Calculated properties

r2SCAN gives Mg2Cu2In [C2/m] a volume per atom of 17.6 A^3/atom.

r2SCAN predicts that Nd2 O5 Si1 [P2₁/c, #14] has a volume per atom of 13.8 A^3/atom.

r2SCAN gives SrB2O4 [Cc] a volume per atom of 11.1 A^3/atom. As measured, SrB2O4 (Pbcn) has a volume of 12.26 Å³/atom (293 K, diffraction).

r2SCAN gives Sc2HfInC [P4/mmm] a volume per atom of 18.5 A^3/atom.

r²SCAN+rVV10 gives Ag1 Ba1 Ce1 Se1 Te2 [Cmcm, #63] a volume per atom of 31.5 A^3/atom.

r²SCAN+rVV10 gives Fr2PuO5 [P4/mmm] a volume per atom of 24.5 A^3/atom.

r2SCAN gives In2 Ir2 Pd1 Zn1 Zr3 [Amm2, #38] a volume per atom of 18.4 A^3/atom.

r2SCAN predicts that Mn5 Pd1 S8 [F-43m, #216] has a volume per atom of 18.2 A^3/atom.

r²SCAN+rVV10 predicts that C₄H₁₄F₆N₈S₂Si [P-1, #2] has a volume per atom of 9.5 A^3/atom. Experimentally, C4H14F6N8S2Si (P-1) has a volume of 9.86 Å³/atom (100 K, diffraction).

r2SCAN predicts that Al1 Ni4 V1 [C2/m, #12] has a volume per atom of 11.2 A^3/atom.

r²SCAN+U predicts that Cu7 Fe1 La6 O20 Sr2 [Pm, #6] has a volume per atom of 12.6 A^3/atom.

r2SCAN predicts that Pd3 Sc5 [P6₃/mcm, #193] has a volume per atom of 19.6 A^3/atom.

r2SCAN predicts that Au6 Ni1 Pd12 [R-3, #148] has a volume per atom of 15.6 A^3/atom.

r²SCAN+rVV10 gives As3 La8 Se5 [R-3m, #166] a volume per atom of 28.6 A^3/atom.

r2SCAN predicts that Ta4 Ti1 W5 [P4/mmm, #123] has a volume per atom of 16.6 A^3/atom.

r2SCAN predicts that Cl1 La3 N2 [P6₃/mmc, #194] has a volume per atom of 21.1 A^3/atom.

r²SCAN+U gives Br8 Pb2 Pu1 Rb1 [P2/m, #10] a volume per atom of 38.8 A^3/atom.

r2SCAN predicts that Co3 Ni1 Zr2 [R-3m, #166] has a volume per atom of 14.0 A^3/atom.

r2SCAN predicts that Si4 Y5 [P4₁2₁2, #92] has a volume per atom of 23.4 A^3/atom.

r2SCAN predicts that Na2 O2 Pb1 [Pbcn, #60] has a volume per atom of 17.2 A^3/atom.

r2SCAN gives Ag1 F6 Li1 [R-3, #148] a volume per atom of 11.9 A^3/atom.

r2SCAN gives C1 La6 Pt3 [P2₁/c, #14] a volume per atom of 28.1 A^3/atom.

r2SCAN predicts that Ba5 N6 Zr2 [C2/c, #15] has a volume per atom of 23.7 A^3/atom.

r2SCAN gives anatase-type ZrO₂ a volume per atom of 14.4 A^3/atom. Measurements on ZrO2 (P21/c) find a volume of 11.88 Å³/atom (diffraction).